At the GGA-PBEsol level, MgZrPdAl (F-43m) shows a K_0 of 110 GPa.
According to PET-MAD-S 1.6 (machine-learned potential), Sr4Se3Te (I4/mmm) has a K_0 of 42 GPa.
According to GGA-PBEsol, VAu3Te4 (P-43m, No. 215) has a K_0 of 27 GPa.
At the MACE-MPA-0 (machine-learned potential) level, ZnRh2B2 (I4/mmm, No. 139) (remark: doubtful: it relaxed to a cell whose proportions differ from the given one's by over 8%) shows a K_0 of 150 GPa.
According to GGA-PBEsol, FrBiF6 (R-3) has a K_0 of 9 GPa.
According to HSE, gallium orthovanadate (GaVO4) (I4_1/a, No. 88) (remark: doubtful: it relaxed to a cell whose proportions differ from the given one's by over 8%) has a K_0 of 38 GPa.
According to GGA-PBEsol, PbAu3Sr2 (R-3m, No. 166) has a K_0 of 67 GPa.
At the MACE-MPA-0 (machine-learned potential) level, zinc diphosphide (ZnP2) (P6_3/mmc, No. 194) shows a K_0 of 50 GPa. Measurements on ZnP2 (P43212) find a bulk modulus of 62.91 GPa (listed as experimental).
At the r²SCAN level, LaAlO3 (P21/m) shows a K_0 of 128 GPa. Measurements on LaAlO3 (rhombohedral perovskite, R-3c) find a bulk modulus of 177 GPa (XRD).
At the PET-OMat-S (machine-learned potential) level, RhKCs2Cl6 (Fm-3m, No. 225) shows a K_0 of 19 GPa.
According to SevenNet-l3i5 (machine-learned potential), Li2SrO2 (I4_1/amd, No. 141) has a K_0 of 66 GPa.
According to MACE-MPA-0 (machine-learned potential), TaNbVW (F-43m) has a K_0 of 220 GPa.
At the GGA-PBEsol level, AlZn2AgS4 (I-42m, No. 121) shows a K_0 of 77 GPa.
According to GGA-PBEsol, ScNi4Ag (F-43m) has a K_0 of 174 GPa.
According to PET-OMAD-S (machine-learned potential), WMoPt2 (P4/mmm) has a K_0 of 294 GPa.
At the GGA-PBEsol level, SnGeSiO6 (P312, No. 149) shows a K_0 of 229 GPa.